| compound | space group | system | method | remark | computed Eg^dir [eV] | lab value |
|---|---|---|---|---|---|---|
| Ga2InB3N6 | R3 | at 3 GPa | rev-vdW-DF2 | - | 1.840 | - |
| magnesium tin oxide Mg5SnO6 | Cm | - | HSE06@PBE | - | 3.318 | - |
| Mg3PSb | P3m1 | at p = 4 GPa | PBE0@PBE | - | 2.130 | - |
| perovskite potassium trifluoromagnesate | Pm-3m | - | PBE | - | 7.630 | - |
| SnGeSiO6 | P2 | - | HSE06@PBE | - | 4.944 | - |
| ordered ZrS1.5Se0.5 | P-6m2 | - | r2SCAN+rVV10 | doubtful: the gap is so narrow that the bands may be crossed or inverted | 0.958 | - |
| ordered W0.25Mo0.75O3 | Pm | uniaxially strained by -1.5% along [100] | rVV10 | - | 2.025 | - |
| α-anhydrous magnesium sulfate | - | (001) biaxial strain, ε∥ = -1.5%, ε⊥ = 0 | PBEsol | - | 5.869 | - |
| germanium(II) sulfide | - | nanosheet | HSE06@PBE | - | 1.974 | - |
| As2Te3 | - | sheet, -1.5% uniaxial strain along a shortest lattice vector | HSE06 | - | 1.268 | - |
| K4ZnP2 | R-3m | +1.5% biaxial strain in the (0001) plane | B3LYP | - | 2.148 | - |
| calcium zinc oxide CaZnO2 | Cmmm | - | PBEsol | - | 1.911 | - |
| W2Mo2S3Te5 | Pm | (001) plane strained biaxially by -2.4% | optB88-vdW | - | 0.506 | - |
| strontium titanium trioxide | R3m | - | GW (G0W0 from PBE) | - | 3.871 | SrTiO3 (Pm-3m): smallest direct gap 3.85 eV (spectroscopic ellipsometry at room temperature) |
| barium titanium lead oxide Ba2TiPbO6 | Amm2 | (001) plane strained biaxially by +1.5% | LAK | - | 1.298 | - |
| tungsten(IV) telluride | - | nanosheet, both in-plane lattice constants changed by -1.5% | HSE06@PBE | doubtful: the step to a band edge, which was taken from another method's bands, may not hold here | 1.799 | - |